Computed values

Crystal; Space group; System; Method; Cell volume per atom [Å3/atom]; lab value
tetragonal Cd₄GeSiO₈; #82; -; DFT-PBE; 14.7; -
orthorhombic SnHfO₄; #65; -; DFT-PBE; 12.7; -
cubic Sr₃PBi; #221; -; PBE+D3(BJ); 37.6; -
orthorhombic KSbO₃ (potassium metaantimonate); #62; (100) biaxial strain, ε = -2.4%; PET-OMAD-S (machine-learned potential); 12.2; unstrained KSbO3 (R-3): volume 15.11 Å³/atom (diffraction)